Computed values

In₄Sc₃Ti (I4/mmm, no. 139)
functional: HSE
lowest q = 0 optical phonon frequency ν_opt (minus sign if imaginary): 79.66 cm-1

diamond cubic Sn, +1% (111) biaxial strain
functional: r²SCAN
volume: 35.9 A^3/atom
experiment: unstrained Sn (Fd-3m): volume = 34.19 Å³/atom (diffraction)

Ta₂TiW (Immm, no. 71)
functional: HSE
calculated energy gap: 0.00 eV

Sc3CoAl3Ga2 (P-62m)
functional: GGA-PBEsol
lowest q = 0 optical phonon frequency ν_opt (minus sign if imaginary): 154.7 cm-1
phonon resistivity ρph perpendicular to c at T = 300 K: 35.78 μΩ·cm
phonon-limited resistivity along the c axis at 300 K: 24.70 μΩ·cm
λep: 0.297
electronic mean free path at T = 300 K: 7.975 nm

Ga₂S₂Te (I4₁md, no. 109), under biaxial strain of +1.5% in the (110) plane, other dimensions fixed
functional: MS2
calculated minimum direct band gap: 2.534 eV

AuMgRbSe₂ (P2/c, no. 13)
functional: HSE
calculated minimum direct band gap: 3.035 eV

Ga₃Sr₂Zn (Pmm2, no. 25)
functional: PET-OMAD-S (machine-learned potential)
E_form: -0.44 eV/atom

InMg₂Zr (C2/m, no. 12)
functional: GGA-PBEsol
volume: 20.9 A^3/atom

K2AcYSe4 (P2/m)
functional: MACE-MPA-0 (machine-learned potential)
polycrystalline shear modulus in the Voigt-Reuss-Hill approximation: 19.38 GPa
aggregate Young's modulus Y (VRH): 48.41 GPa
isotropic Poisson ratio (VRH): 0.249
longitudinal sound velocity vl (polycrystalline): 3.580 km/s
polycrystalline transverse sound velocity: 2.070 km/s
θD^el: 214.2 K

D019 GeMn₃, under uniaxial strain of -2.25% in the [0001] direction, other dimensions fixed
functional: LDA (VWN)
density of electronic states g(E) within roughly 0.2 eV on either side of the Fermi level: 1.444 states/eV per atom
spin polarisation of the electronic states near the Fermi level: -19.00 %
maximum atom-resolved spin moment: 1.973 Bohr magnetons
experiment: unstrained GeMn3 (hexagonal, P63/mmc): ordered moment = 2 μB (for Mn, neutron diffraction)

Ta5Pt (P2/m)
functional: HSE
calculated energy gap: 0.00 eV

CSiSn₂ (P3m1, no. 156), under uniaxial strain of +2% in the [0001] direction, other dimensions fixed
functional: r²SCAN
remark: without LO-TO splitting
maximum zone-center phonon frequency (no LO-TO splitting): 523 cm-1